DFT results

| Compound | Space group | System | experiment | Method | Remark | Result |
|---|---|---|---|---|---|---|
| tetragonal Hf$_2$Co | #140 | on the lattice of Ta2Co | - | SevenNet-0 (machine-learned potential) | - | Voigt–Reuss–Hill shear modulus 29.76 GPa; Hill Young's modulus E$_H$ 85.22 GPa; stiffness matrix element C11 246.6 GPa; stiffness matrix element C12 182.2 GPa; stiffness matrix element C13 184.0 GPa; stiffness matrix element C33 280.4 GPa |
| Pd10Au2SeS | I4/mmm | -1% uniaxial strain along [001] | - | vdW-DF2 | - | calculated energy band gap 0.00 eV |
| monoclinic CrMoP$_8$ | #5 | - | - | DFT-HSE06 | doubtful | calculated minimum vertical band gap 0.246 eV |
| PtB | I41/amd | - | PtB (P63/mmc): volume 9.91 Å³/atom (diffraction) | DFT-r2SCAN | - | V/N 10.9 Å³ per atom |